At the DFT-r2SCAN level, Rh4Pt2BeAl6 (R-3m, rhombohedral) shows a cell volume per atom of 13.8 Å^3/atom.
According to DFT-PBE, Ni2Pd5Pt5Si6 (Amm2) has a cell volume per atom of 14.1 Å^3/atom.
At the DFT-PBE level, Yb7Au3 (P63mc, hexagonal) shows a cell volume per atom of 29.3 Å^3/atom. Experimentally, it has a volume of 30.34 Å³/atom (diffraction).
According to DFT-r2SCAN, RhBe5 (F-43m, cubic) has a cell volume per atom of 8.7 Å^3/atom.
According to r2SCAN+rVV10, NaHgCl3 (I4mm, tetragonal) has a cell volume per atom of 26.1 Å^3/atom.
At the DFT-r2SCAN level, NaMgSiAs4P (I-4) shows a cell volume per atom of 23.3 Å^3/atom.
At the DFT-r2SCAN level, ScVH4 (I41/amd, tetragonal) shows a cell volume per atom of 7.7 Å^3/atom.
At the DFT-PBE level, TaCuAl (Cmcm) shows a cell volume per atom of 14.6 Å^3/atom.
According to DFT-r2SCAN, Cs4K12Ba (P-6m2) has a cell volume per atom of 88.9 Å^3/atom.
At the DFT-PBE level, Cs2SnI6 double perovskite shows a cell volume per atom of 48.5 Å^3/atom. Experiment gives Cs2SnI6 (Fm-3m) a volume of 43.67 Å³/atom (293 K, diffraction).
According to DFT-PBE, La5SbSe4 (I4/mmm, tetragonal) has a cell volume per atom of 29.9 Å^3/atom.
According to DFT-r2SCAN, α-Ti (P63/mmc) has a cell volume per atom of 17.3 Å^3/atom. Experiment gives it a volume of 17.66 Å³/atom (diffraction).